{"compound": "V2GaGe", "space_group": "P63/mmc, hexagonal", "method": "PET-OMAD-S (machine-learned potential)", "lowest optical phonon frequency at Γ (imaginary shown as negative) [1/cm]": 108.7}
{"compound": "TiWCo2Si4", "space_group": "P2/m, monoclinic", "method": "mBEEF", "average DOS within approximately ±0.2 eV of the Fermi level [states/eV per atom]": 0.488, "DOS spin polarization near E_F [%]": 4.65, "largest local spin magnetic moment μ_spin [Bohr magnetons]": 0.610}
{"compound": "NbWMn2", "space_group": "Pm-3m, cubic", "method": "PBEsol", "compression modulus [GPa]": 275}
{"compound": "BaIn2SnO6", "space_group": "R-3, rhombohedral", "method": "PBEsol", "Hill shear modulus [GPa]": 42.24, "modulus of elasticity (Hill average) [GPa]": 109.5, "single-crystal elastic constant C11 [GPa]": 206.8, "single-crystal elastic constant C12 [GPa]": 77.31, "single-crystal elastic constant C13 [GPa]": 38.59}
{"compound": "lead zinc tungstate", "space_group": "I4/m, tetragonal", "method": "r2SCAN", "crystallographic density D_x [g/cc]": 9.839, "mean nearest-neighbour distance [Å]": 2.085, "length of lattice vector a [Å]": 5.616, "c [Å]": 8.130, "mean bond length between the Pb site and its 12 nearest neighbours [Å]": 2.839}
{"compound": "Cu2TiSeTe2", "space_group": "Cmc21", "system": "-1% uniaxial strain along [010]", "method": "BEEF-vdW", "remark": "doubtful: the cells may be in different spin or electronic states, so their differences needn't come from the stated change", "strain-induced change in total energy [meV/atom]": 1.955, "uniaxial stress (tension positive) [GPa]": -0.254}
{"compound": "Hf3C2", "space_group": "P-3m1, trigonal", "method": "r2SCAN+SOC", "E_form [eV per atom]": -0.93}
{"compound": "niobium oxide dibromide", "space_group": "C2, monoclinic", "method": "HSE06+D3", "remark": "doubtful", "orientationally averaged effective hole mass (harmonic average) [m_0]": 5.348}
{"compound": "Pd4Cu3Ga", "space_group": "Cmmm, orthorhombic", "system": "Cmmm order with 33% unlike pairs", "method": "rMS-RPBEl", "remark": "doubtful: it includes the strain energy of another functional's geometry", "energy per atom referenced to the I4/mmm atomic arrangement [meV/atom]": 12.29}
{"compound": "ordered SrAgP0.5Sb0.5", "space_group": "P-6m2, hexagonal", "system": "+4.5% biaxial strain in the (10-10) plane", "method": "PET-OMAD-S (machine-learned potential)", "volume [A^3/atom]": 26.8}
{"compound": "Zn3WN4", "space_group": "I-42m, tetragonal", "method": "PBEsol", "Hill shear modulus [GPa]": 63.12, "modulus of elasticity (Hill average) [GPa]": 167.5, "single-crystal elastic constant C11 [GPa]": 220.1, "single-crystal elastic constant C12 [GPa]": 130.9, "single-crystal elastic constant C13 [GPa]": 133.6}
{"compound": "Y2ZrC3", "space_group": "P-3m1", "method": "MACE-MPA-0 (machine-learned potential)", "E_form [eV per atom]": -0.30}
{"compound": "B2 TiRu", "method": "HSEsol", "volume [A^3/atom]": 13.9, "experiment": "volume 14.42 Å³/atom (diffraction)"}
{"compound": "TmAgTe2", "space_group": "R-3m, rhombohedral", "method": "MACE-MPA-0 (machine-learned potential)", "E_form [eV per atom]": -0.84}
{"compound": "ordered Sn2HgS1.5Te1.5", "space_group": "Pm, monoclinic", "system": "at 4 GPa", "method": "HSE06", "longest center-to-vertex distance in the Hg coordination polyhedron [Å]": 2.465, "relative volume change [%]": -8.015}
{"compound": "Hf4MoIr3", "space_group": "I4/mmm, tetragonal", "method": "rev-vdW-DF2", "volume [A^3/atom]": 17.3}
{"compound": "CdSnTe2", "space_group": "P4/mmm", "method": "r2SCAN", "crystallographic density D_x [g/cc]": 6.720, "mean nearest-neighbour distance [Å]": 3.107, "length of lattice vector a [Å]": 4.398, "c [Å]": 6.214, "mean bond length between the Cd site and its 6 nearest neighbours [Å]": 3.109}
{"compound": "ordered FeP0.25Sb0.625As0.125", "space_group": "Cm, monoclinic", "method": "mBEEF", "average DOS within approximately ±0.4 eV of the Fermi level [states/eV per atom]": 0.504, "DOS spin polarization near E_F [%]": -10.43, "largest local spin magnetic moment μ_spin [Bohr magnetons]": 1.380}
{"compound": "Ag2Al2S3Te", "space_group": "C2", "method": "PET-MAD-S 1.6 (machine-learned potential)", "Hill shear modulus [GPa]": 17.35, "modulus of elasticity (Hill average) [GPa]": 47.16, "Poisson's ratio ν_H in the Hill approximation": 0.359, "polycrystalline longitudinal sound velocity [km/s]": 4.239, "transverse sound velocity v_t of the polycrystalline aggregate [km/s]": 1.988, "Debye temperature Θ_D from the average sound velocity [K]": 233.2}
{"compound": "C46H26Br6N8O12", "space_group": "P-1", "method": "HSE06+D3(BJ)", "calculated direct band gap [eV]": 2.276}
{"compound": "BaLaTi2O6", "space_group": "P4/mmm", "system": "at 20 GPa", "method": "PBEsol", "average DOS within approximately ±0.2 eV of the Fermi level [states/eV per atom]": 0.229}
{"compound": "zinc metastannate", "space_group": "R32, rhombohedral", "method": "r2SCAN", "remark": "doubtful: it includes the strain energy of another functional's geometry", "E_form [eV per atom]": -1.74}
{"compound": "CaAgBi", "space_group": "P63mc, hexagonal", "system": "at 2 GPa", "method": "r2SCANh", "calculated direct band gap [eV]": 0.459}
{"compound": "Tl2LiCrH6", "space_group": "P-3m1, trigonal", "method": "HSE06", "largest local spin magnetic moment μ_spin [Bohr magnetons]": 2.931}
{"compound": "ScBiSb2S3Te3", "space_group": "Pm, monoclinic", "method": "r2SCAN+D3(BJ)", "length of lattice vector a [Å]": 7.052, "unit-cell parameter b [Å]": 4.023, "c [Å]": 10.46, "crystallographic density D_x [g/cc]": 5.644, "mean nearest-neighbour distance [Å]": 2.727, "angle between the a and c axes of the conventional cell [degrees]": 104.6}
{"compound": "Ru4NiGe5", "space_group": "C2/m, monoclinic", "method": "LDA (VWN)", "average DOS within approximately ±0.2 eV of the Fermi level [states/eV per atom]": 0.634}
{"compound": "Mo4AgGeC2", "space_group": "P-6m2, hexagonal", "method": "MS-B86bl", "calculated E_gap [eV]": 0.00}
{"compound": "HgInAsS", "space_group": "R3m, rhombohedral", "method": "LDA", "volume [A^3/atom]": 26.1}
{"compound": "cobalt", "space_group": "Fm-3m, cubic", "method": "LDA (VWN)", "total magnetic moment per atom [μ_B/atom]": 1.59, "experiment": "saturation moment per atom 1.7 μB (close-packed cubic)"}
{"compound": "anti-rutile dititanium nitride", "system": "-4.5% uniaxial strain along [001], other dimensions held", "method": "WC", "average DOS within approximately ±0.2 eV of the Fermi level [states/eV per atom]": 0.471}
{"compound": "Pb9SnBi2", "space_group": "P4/mmm, tetragonal", "method": "PBEsol", "remark": "doubtful: the k-mesh, or the interpolation on it, may be too coarse", "average DOS within approximately ±0.4 eV of the Fermi level [states/eV per atom]": 0.501}
{"compound": "sodium thioarsenate", "space_group": "Pmn21, orthorhombic", "method": "r2SCAN", "volume [A^3/atom]": 26.9}